| compound | symmetry | system | method | remark | v$_{L}$ (polycrystal) [km/s] | shear sound speed (polycrystalline) [km/s] | Debye temperature (elastic) [K] | expt. |
|---|---|---|---|---|---|---|---|---|
| hexagonal ordered Sn$_{0.5}$Ge$_{0.5}$ | P6$_{3}$mc, #186 | - | r²SCAN | - | 4.329 | 2.563 | 276.0 | - |
| cubic PtAs$_{2}$ (platinum diarsenide) | Pa$\bar{3}$, #205 | - | PBE+D3(BJ) | - | 5.061 | 2.914 | 368.1 | Debye temperature 325 K (approximate) |
| orthorhombic ordered W$_{0.5}$Mo$_{0.5}$ | Cmmm, #65 | - | r²SCAN | - | 5.755 | 3.110 | 411.4 | - |
| cubic BBiSc$_{3}$ | Pm$\bar{3}$m, #221 | - | r²SCAN+rVV10 | doubtful: differences from other cells or methods may come from unequal k-meshes, smearings or other settings | 5.494 | 3.430 | 411.9 | - |
| cubic O$_{6}$Pb$_{2}$SnTi | Fm$\bar{3}$m, #225 | - | PBE | doubtful: the cell is unstable against strain in DFT | 4.971 | 2.119 | 301.2 | - |
| cubic GeRu | Pm$\bar{3}$m, #221 | - | PBE | - | 5.458 | 2.635 | 366.1 | - |
| pyrite-type PdS2 | Pa-3 | - | SevenNet-0 (machine-learned potential) | doubtful: the cell is unstable against strain in DFT | 4.405 | 1.163 | 152.9 | - |
| cubic HfC (hafnium(IV) carbide) | Fm$\bar{3}$m, #225 | on the lattice of TaC | PET-OMAD-S (machine-learned potential) | - | 6.817 | 3.821 | 570.4 | unstrained HfC (Fm-3m): Debye temperature 549 K (calorimetric, per gram-atom of alloy, low-temperature heat capacity) |
| cubic Mn$_{2}$SiO$_{4}$ (dimanganese silicate) | Fd$\bar{3}$m, #227 | - | PET-OMat-S (machine-learned potential) | not the ground state | 7.707 | 4.152 | 623.2 | Mn2SiO4 (Pnma): Debye temperature 533 K (single crystal, from elastic constants, mean sound speed from measured single-crystal elastic constants); Mn2SiO4 (olivine, Pnma): longitudinal speed of sound 6.988 km/s (single crystal, 298 K, Hill average of single-crystal constants, resonance), transverse speed of sound 3.636 km/s (single crystal, 298 K, Hill average of single-crystal constants, resonance) |
| B1 indium mononitride | - | - | SevenNet-l3i5 (machine-learned potential) | - | 5.716 | 3.218 | 452.5 | InN (P63mc): Debye temperature 660 K (calorimetric, fit over narrow temperature range, heat capacity Debye fit) |
| cubic Ga$_{3}$Li | Pm$\bar{3}$m, #221 | - | MACE-MPA-0 (machine-learned potential) | - | 3.413 | 1.682 | 218.8 | - |
| rock-salt germanium(II) selenide | Fm$\bar{3}$m, #225 | - | PBEsol | - | 4.765 | 2.918 | 344.9 | - |
| cubic Cu2Se | Fm-3m | - | PET-OMat-S (machine-learned potential) | - | 3.618 | 0.942 | 125.8 | Debye temperature 235 K (α) |
| B2 RhY | Pm$\bar{3}$m, #221 | - | PBEsol | - | 4.569 | 2.132 | 265.9 | - |
| cubic barium metatitanate | - | at 4 GPa | MACE-MPA-0 (machine-learned potential) | - | 7.516 | 4.329 | 611.5 | BaTiO3 (P4mm) at ambient pressure: longitudinal speed of sound 5.3 km/s (piezoelectric transducer material), transverse speed of sound 3.03 km/s (293 K, sample density 5.5 g/cm3) |
| cubic Ca$_{2}$O$_{6}$TaTi | Fm$\bar{3}$m, #225 | - | MACE-MPA-0 (machine-learned potential) | - | 7.213 | 3.744 | 538.4 | - |